| compound | space group | system | method | remark | result | experimental value |
|---|---|---|---|---|---|---|
| Y5Co2In4 | Pbam | - | GGA-PBE | - | largest local magnetic moment (spin contribution) 0.000 Bohr magnetons | - |
| Pt3Fe | Pm-3m | on the lattice of Ni3Fe | GGA-PBE | - | largest local magnetic moment (spin contribution) 2.408 Bohr magnetons; Voigt-Reuss-Hill Poisson ratio ν_VRH 0.350; vL (polycrystal) 6.973 km s⁻¹; polycrystalline transverse sound velocity 3.352 km s⁻¹; Debye characteristic temperature from elastic data 503.0 K | unstrained Pt3Fe (phase not stated): ordered moment = 3.3 μB (for Fe) |
| MnHgSe2 | Cm | - | GGA-PBE | - | largest local magnetic moment (spin contribution) 4.103 Bohr magnetons | - |
| Li4NiTeO6 | C2 | - | PBE+U | - | largest local magnetic moment (spin contribution) 1.770 Bohr magnetons | - |
| La8Mn4O17 | C2 | - | PBE+U | - | largest local magnetic moment (spin contribution) 4.500 Bohr magnetons | - |
| ScCd3MnO6 | R-3c | - | r²SCAN | - | largest local magnetic moment (spin contribution) 3.710 Bohr magnetons | - |
| La2ScFeO6 | P4/mmm | - | SCAN | doubtful | largest local magnetic moment (spin contribution) 4.002 Bohr magnetons | - |
| Fe3Si3P | Pnma | - | GGA-PBE | - | largest local magnetic moment (spin contribution) 0.820 Bohr magnetons | - |
| MgVO3 | Cmcm | - | vdW-DF | - | largest local magnetic moment (spin contribution) 0.983 Bohr magnetons | - |
| VSnS4 | P2/m | +1.5% biaxial strain in the (100) plane | HSE | not the ground state | largest local magnetic moment (spin contribution) 1.159 Bohr magnetons | - |
| CrN | I4/mmm | at 5 GPa | GGA-PBEsol | - | largest local magnetic moment (spin contribution) 2.076 Bohr magnetons | CrN (NaCl type) at ambient pressure: ordered moment = 2.4 μB (for Cr, low temperature, neutron diffraction) |
| PbCaFeTaO6 | F-43m | - | AM05+U | - | largest local magnetic moment (spin contribution) 4.291 Bohr magnetons | - |
| chromite (FeCr2O4) | - | - | LDA | - | largest local magnetic moment (spin contribution) 3.379 Bohr magnetons | - |
| spinel CdCr2Se4 | - | +2% uniaxial deformation along [111] | HSE | - | largest local magnetic moment (spin contribution) 3.200 Bohr magnetons | - |
| Na4Cr5O12 | P-3 | - | PBE+U | - | largest local magnetic moment (spin contribution) 2.500 Bohr magnetons | - |
| Mn3WO6 | R3 | - | GGA-PBE | - | largest local magnetic moment (spin contribution) 4.268 Bohr magnetons | ordered moment = 4.2 μB (Ni3TeO6-type, for Mn, 5 K, neutron powder diffraction) |